DFT-r2SCAN predicts that LiAlGeO4 (R3) has a volume of 12.0 Å^3/atom. Measurements on LiAlGeO4 (R-3) find a volume of 11.98 Å³/atom (diffraction).
DFT-r2SCAN predicts that RbAu2 (P6/mmm) has a bulk modulus B of 34 GPa.
DFT-PBE gives SnS2 (tin(IV) sulfide) (P-3m1) a volume of 27.6 Å^3/atom.
DFT-r2SCAN gives Ru2ZrGe (Fm-3m) a ΔH_f of -0.66 eV per atom.